{"compound": "Bi2AsN", "space_group": "P4/mmm", "method": "HISS", "V/N [Å³ per atom]": 21.5}
{"compound": "Nb3Au2", "space_group": "I4/mmm", "system": "-2.4% biaxial strain in the (001) plane", "method": "DFT (r2SCAN)", "a-axis lattice constant [Å]": 3.320, "lattice constant c [Å]": 15.70, "volumetric mass density [g/cm³]": 12.91, "mean nearest-neighbor separation [Å]": 2.816, "shortest center-to-vertex distance in the Nb coordination polyhedron [Å]": 2.813, "longest Nb–neighbour distance in the first coordination sphere [Å]": 3.320, "observed": "unstrained Nb3Au2 (I4/mmm): a = 3.38, c = 15.18 Å (diffraction)"}
{"compound": "BaFCl", "space_group": "P4/nmm", "system": "on the lattice of EuFCl", "method": "hybrid DFT (HSE06)", "softest optical mode frequency at q = 0 (negative if unstable) [cm⁻¹]": 86.65}
{"compound": "CrB-type NiB", "method": "DFT (LDA)", "near-Fermi-level density of states (DOS, window half-width ≈ 0.2 eV) [states/eV per atom]": 0.276, "avg. Fermi velocity vF [10⁵ m/s]": 4.651}
{"compound": "RuPdInGa", "space_group": "Pmmm", "method": "PET-OMAD-S (machine-learned potential)", "softest optical mode frequency at q = 0 (negative if unstable) [cm⁻¹]": 98.17}
{"compound": "K3Sc3Te5Se", "space_group": "Cm", "method": "hybrid DFT (HSE06)", "longitudinal wave velocity of the polycrystalline aggregate [km/s]": 3.791, "transverse wave speed cT in a polycrystalline solid [km/s]": 2.212, "θD from the mean sound velocity [K]": 231.3}
{"compound": "Li3ErBi2", "space_group": "P-3m1", "method": "hybrid DFT (HSE06)", "V/N [Å³ per atom]": 22.3}
{"compound": "NaTlS5", "space_group": "Cm", "method": "DD-PBE0", "calculated lowest direct bandgap [eV]": 2.770}
{"compound": "MgScIrPt", "space_group": "P4mm", "method": "DFT-PBEsol", "electrical resistivity at 300 K [micro-ohm cm]": 11.6}
{"compound": "MoAs", "space_group": "P4/nmm", "method": "HISS", "remark": "without LO-TO splitting", "top zone-centre optical mode [cm⁻¹]": 296}
{"compound": "CsClF6", "space_group": "R-3m", "system": "+2% uniaxial strain along [11-20], other dimensions held", "method": "HISS", "calculated lowest direct bandgap [eV]": 5.310, "strain energy Es [meV per atom]": 0.323, "uniaxial stress (tension positive) [GPa]": 0.229}
{"compound": "Ca4Au2AsP", "space_group": "P2/m", "method": "r2SCAN+D3(BJ)-ATM", "V/N [Å³ per atom]": 26.5}
{"compound": "Co2FePb", "space_group": "Fm-3m", "method": "hybrid DFT (HSE06)", "near-Fermi-level density of states (DOS, window half-width ≈ 0.2 eV) [states/eV per atom]": 0.384, "DOS spin polarization near EF [%]": -42.52, "modulus of rigidity (Hill average) [GPa]": 56.02, "polycrystalline Young's modulus (Hill) [GPa]": 139.9, "stiffness matrix element C11 [GPa]": 151.0, "stiffness matrix element C12 [GPa]": 63.52}
{"compound": "RbCdClBr2", "space_group": "P21/m", "system": "+1.5% biaxial strain in the (001) plane", "method": "PET-OMAD-S (machine-learned potential)", "strain energy Es [meV per atom]": 0.834, "average of the two in-plane principal stresses (tension taken as positive) [GPa]": 0.271}
{"compound": "NiCuAl", "space_group": "Imma", "method": "DFT (r2SCAN)", "volumetric mass density [g/cm³]": 6.663, "mean nearest-neighbor separation [Å]": 2.437, "a-axis lattice constant [Å]": 4.595, "unit-cell parameter b [Å]": 5.071, "lattice constant c [Å]": 6.383, "average of the 16 shortest interatomic distances from the Ni site [Å]": 2.804}
{"compound": "Y4GaAs5", "space_group": "Imm2", "method": "DFT (r2SCAN)", "volumetric mass density [g/cm³]": 4.237, "mean nearest-neighbor separation [Å]": 2.670, "a-axis lattice constant [Å]": 4.370, "unit-cell parameter b [Å]": 22.66, "lattice constant c [Å]": 6.332, "average of the 4 shortest interatomic distances from the Y site [Å]": 2.788}